Calculations on rhombohedral CaTiCl₆ [R3̄] with r²SCAN+rVV10 yield a calculated least direct gap of 2.38 eV. With r2SCAN, we obtain for a chalcopyrite cadmium germanium arsenide(102) slab [I4̄2d] a surface energy of 0.59 J/m². With r2SCAN, we obtain for SrNi4P12 [Im-3] a bulk modulus of 122 GPa. With r2SCAN, we obtain for orthorhombic K₃PtAu₃ [Cmcm] a ratio of the second-greatest to the greatest of the three principal plasma energies of 0.85, a share of sunlight that a flat surface absorbs of 55 %, a plasmonic quality −ε1/ε2 at 1064 nm of 0.23, a reflectance at 1064 nm of 46 % and a contrast of the reflectance between polarisations at 1064 nm of 49 points. With r2SCAN, we obtain for vacancy-ordered double perovskite cesium tin(IV) chloride a volume of 31.9 Å³ per atom. As measured, it has a volume of 30.77 Å³/atom (diffraction). With r²SCAN+rVV10, we obtain for the (100) surface of ReTeSe [F-43m] a work function of 4.73 eV. Calculations on tetragonal In₂ThO₄ [P4/mmm] with HSE06 yield a calculated band gap of 2.31 eV. Calculations on trigonal SiBCP [P3m1] with HSE06 yield a calculated least direct gap of 3.44 eV. With r²SCAN+D4, we obtain for trigonal Sb₅Te₄ [P3̄m1] a ratio of the second-greatest to the greatest of the three principal plasma energies of 1, a share of sunlight that a flat surface absorbs of 19 % and a mean ε2 of the transitions between bands from 800 to 2500 nm of 95.2. With r2SCAN, we obtain for monoclinic Ni₃PtSi₄ [P2₁/m] a formation energy of -0.53 eV per atom. Calculations on monoclinic ScVCoB₆ [P2/m] with r2SCAN yield a formation energy of -0.69 eV per atom. With r2SCAN, we obtain for orthorhombic La₂Rh₃Al₉ [Cmcm] a shear modulus of 71 GPa and a Young's modulus of 176 GPa. With r2SCAN, we obtain for a rhombohedral Fe₈Sn(112̄6) slab [R3̄] a surface energy of 2.17 J/m². With r²SCAN+rVV10, we obtain for HgTiO3 [R-3] a magnetic moment of 0.00 μB per atom. Calculations on tetragonal Rb₃In₃BiSb₂ [P4/nmm] with r²SCAN+rVV10, for the best-conducting or the mean polarisation (remark: above a zero of ε1 at 1.16 eV that is too damped to count) yield an energy of the lowest plasmon for the best-conducting or the mean polarisation of 9.70 eV. With HSE06, we obtain for tetragonal Mg₂CuAgSb₂ [I4̄c2] a calculated band gap of 0.20 eV. With HSE06, we obtain for monoclinic ZrTeSe₂ [Pm] a calculated band gap of 0.69 eV. Calculations on rhombohedral LuCuO₂ [R3̄m] (temperature: 300) with PBEsol yield a lattice thermal conductivity in its best direction at 300 K by the Boltzmann equation in PBEsol of 15.69 W/(m K), a mean lattice thermal conductivity with one isotope of each element at 300 K by the Boltzmann equation in PBEsol of 13.98 W/(m K), a share of the heat-carrying phonons' scattering that is by four-phonon collisions at 300 K by the Boltzmann equation in PBEsol of 22.1 %, a free path beyond which half of the heat is carried at 300 K by the Boltzmann equation in PBEsol of 111.4 nm, a lattice thermal conductivity along a at 300 K by the Boltzmann equation in PBEsol of 12.99 W/(m K) and a lattice thermal conductivity along b at 300 K by the Boltzmann equation in PBEsol of 12.99 W/(m K). With PBEsol, we obtain for trigonal In₂Pb [P3̄m1] a formation energy of 0.02 eV per atom. Calculations on LiBe2AlGe4S8Cl8 [Cc] with HSE06 yield a calculated band gap of 3.72 eV. Calculations on rhombohedral Mg₂W₃O₈ [R3m] with r²SCAN+U yield a volume of 11.5 Å³ per atom. With HSE06, we obtain for cubic TlPbF₃ [Pm3̄m] a density-of-states mass of the holes in HSE06 of 0.33 mₑ, a density-of-states mass of the electrons in HSE06 of 1.81 mₑ, a complexity factor of the holes in HSE06 of 1.0, a hole mass in HSE06, in the lightest direction of 0.33 mₑ, a hole mass in HSE06, in the heaviest direction of 0.33 mₑ and an assured complexity factor of the holes in HSE06 of 1.0. With r²SCAN+rVV10, we obtain for tetragonal CaHf₃S₆ [I4₁/amd] a density of 5.88 g/cm³, an energy above competing phases of 54 meV/atom, a cohesive energy of 5.96 eV/atom and a states at Fermi level of 0.39 per eV per atom. With r2SCAN, we obtain for monoclinic silicon dioxide [Pm] a shear modulus of 29 GPa and a Young's modulus of 62 GPa. Experiment gives SiO2 (amorphous, fused quartz) a shear modulus of 31 GPa (293 K). Experiment gives SiO2 (amorphous, vitreous) a Young's modulus of 73 GPa (298 K).